trigonal GaGeSe (P-3m1)
functional: r2SCAN+D4
mean atomic volume: 24 A^3/atom

tetragonal Ti10Co2N5I3 (P-4m2)
functional: DFT-PBEsol
mean atomic volume: 17 A^3/atom

TiSn6O8 (F-43m)
functional: DFT-r2SCAN
mean atomic volume: 20 A^3/atom

tetragonal mercury beryllium selenide (Hg4BeSe5) (I-4)
functional: r2SCAN+rVV10
mean atomic volume: 26 A^3/atom

monoclinic palladium dibromide (P21/c)
functional: DFT-r2SCAN
mean atomic volume: 28 A^3/atom
observed: PdBr2 (C2/c): volume 27.39 Å³/atom (diffraction)

trigonal rubidium indium antimonide (Rb6In23Sb17) (P3)
functional: r2SCAN+rVV10
mean atomic volume: 35 A^3/atom

orthorhombic niobium(V) oxynitride (Pca21)
functional: r2SCAN+rVV10
mean atomic volume: 10 A^3/atom
observed: NbON (P21/c): volume 10.65 Å³/atom (diffraction)

LiO2 (P-421m)
functional: DFT-r2SCAN
mean atomic volume: 8 A^3/atom
observed: LiO2 (Fm-3m): volume 8.59 Å³/atom (diffraction)

orthorhombic scandium zirconium beryllium boride (ScZr5Be2B10) (Amm2)
functional: DFT-r2SCAN
mean atomic volume: 11 A^3/atom

monoclinic tantalum boride (Ta16B15) (C2)
functional: DFT-r2SCAN
mean atomic volume: 12 A^3/atom

tetragonal calcium lanthanum indium oxide (CaLaInO2) (I4mm)
functional: DFT-r2SCAN
mean atomic volume: 23 A^3/atom

CsIn2Sb2 (I4/mmm)
functional: r2SCAN+rVV10
mean atomic volume: 37 A^3/atom

cubic lanthanum aluminum sulfide (La4AlS3) (Pm-3m)
functional: DFT-PBEsol
mean atomic volume: 26 A^3/atom

HoCo3B2 (P6/mmm)
functional: DFT-PBEsol
mean atomic volume: 10 A^3/atom
observed: volume 10.99 Å³/atom (diffraction)

monoclinic rhodium orthovanadate (Pc), treated as non-magnetic
functional: r2SCAN+U
mean atomic volume: 10 A^3/atom

monoclinic lead tin oxide (PbSn9O20) (P2/m)
functional: r2SCAN+rVV10
mean atomic volume: 12 A^3/atom

ZnHf2Zr3Ta2O16 (P1)
functional: DFT-r2SCAN
mean atomic volume: 11 A^3/atom

monoclinic copper(I) orthovanadate (C2)
functional: r2SCAN+U
mean atomic volume: 12 A^3/atom

trigonal bismuth zirconium telluride (Bi6ZrTe5) (P-3m1)
functional: r2SCAN+rVV10
mean atomic volume: 34 A^3/atom

α-krypton(II) fluoride
functional: rev-vdW-DF2
mean atomic volume: 19 A^3/atom

tetragonal ruthenium aluminum silicide (Ru4AlSi3) (P4/mmm)
functional: DFT-r2SCAN
mean atomic volume: 12 A^3/atom

orthorhombic calcium tantalum niobium oxide (Ca3Ta4Nb2O12) (Cmm2)
functional: DFT-r2SCAN
mean atomic volume: 13 A^3/atom

rhombohedral calcium magnesium tin phosphide (Ca2Mg6SnP6) (R-3)
functional: DFT-r2SCAN
mean atomic volume: 22 A^3/atom

rhombohedral ordered In0.5Al1.5O3 (R3)
functional: DFT-r2SCAN
mean atomic volume: 9 A^3/atom

orthorhombic mercury cadmium telluride (HgCd2Te3) (Cmc21)
functional: r2SCAN+rVV10
mean atomic volume: 35 A^3/atom

orthorhombic lead lutetium manganese telluride (PbLuMn2Te8) (Amm2)
functional: r2SCAN+rVV10
mean atomic volume: 31 A^3/atom

trigonal hafnium tungsten oxide (HfW3O8) (P3m1)
functional: r2SCAN+U
mean atomic volume: 12 A^3/atom

tetragonal intermetallic OsGaAl2 (P42/mnm)
functional: DFT-r2SCAN
mean atomic volume: 18 A^3/atom

monoclinic Zn3Cu8GeS12 (Cm)
functional: DFT-r2SCAN
mean atomic volume: 18 A^3/atom

WMo2Se2S4 (P3m1)
functional: HSE06+D3
mean atomic volume: 18 A^3/atom

tetragonal cesium nickel selenide (Cs2NiSe16) (P4212)
functional: r2SCAN+rVV10
mean atomic volume: 31 A^3/atom

SnO (P31c)
functional: r2SCAN+rVV10
mean atomic volume: 18 A^3/atom
observed: SnO (P4/nmm): volume 17.48 Å³/atom (diffraction)